[HSE06+D3(BJ)] HfZrSSe2Te in P1, No. 1 (remark: doubtful: the gap is so narrow that the bands may be crossed or inverted): calculated bandgap = 0.12 eV
[hybrid DFT (HSE06)] rock-salt SnTe in Fm-3m, +3% uniaxial strain along [110]: calculated bandgap = 0.00 eV [experiment: unstrained SnTe (rock salt, Fm-3m): band gap = 0.18 eV]
[DFT (r2SCAN)] Zr6AuGa in Pm-3, No. 200: calculated bandgap = 0.00 eV
[r2SCAN-L] Ag2Cu2Sn in I4mm: calculated bandgap = 0.00 eV
[DFT (r2SCAN)] Cd2SSe in I-42d, No. 122: calculated bandgap = 1.26 eV
[DFT (PBEsol)] TiRu7 in P-6m2, No. 187: calculated bandgap = 0.00 eV
[PBE0] InGaAl2N4 in R3m, No. 160, ε_biax = -3.6% in the (0001) plane: calculated bandgap = 2.67 eV
[DFT (LDA)] Cr2S3Se in P3m1, No. 156, at 6 GPa: calculated bandgap = 0.00 eV
[AM05] Ti2AgAl3 in Cmmm, No. 65, ε_biax = -1.5% in the (010) plane: calculated bandgap = 0.00 eV
[r2SCANh] CsBeBrCl2 in Cc, +1.2% uniaxial strain along [100]: calculated bandgap = 6.45 eV
[hybrid DFT (HSE06)] RbLiHgF6 in P312, No. 149: calculated bandgap = 0.00 eV
[DD-PBE0] GaNbO4 in C2/m, No. 12, +1.5% equibiaxial strain in (001), other strain components zero: calculated bandgap = 5.68 eV
[HSE12] MgCuZn2 in I4/mmm, No. 139: calculated bandgap = 0.00 eV
[PBEsol+SOC] BiSF in P63mc, No. 186: calculated bandgap = 1.12 eV
[MGGAC] AuIrS2 in R-3m, No. 166: calculated bandgap = 1.84 eV
[rev-vdW-DF2] BaIn2Te3Se in C2, No. 5: calculated bandgap = 1.13 eV
[DFT (PBEsol)] MgHg2Se3 in P63mc, No. 186, lattice fixed to that of MgCd2Se3: calculated bandgap = 0.00 eV
[HISS] R-Nb2O5: calculated bandgap = 4.56 eV [experiment: Nb2O5 (amorphous): band gap = 3.4 eV]
[DFT (PBEsol)] SrAgNiZn in R3m, No. 160, lattice fixed to that of SrIrNiZn: calculated bandgap = 0.00 eV
[hybrid DFT (HSE06)] BeO in Pm-3n, No. 223: calculated bandgap = 7.04 eV [experiment: BeO (P63mc): band gap = 10.6 eV]
[TPSS] Ni3PtN in Pm-3m: calculated bandgap = 0.00 eV
[ωB97X] NaSr2SbO in P4/mmm, No. 123: calculated bandgap = 5.13 eV
[WC] zinc-blende GaSb in F-43m, +3.6% shear strain between [001] and [110]: calculated bandgap = 0.00 eV [experiment: unstrained GaSb (F-43m): band gap = 0.67 eV (direct)]
[r2SCAN+SOC] K2Tl3InCl6 in C2, No. 5, lattice fixed to that of K2Tl3InBr6: calculated bandgap = 3.01 eV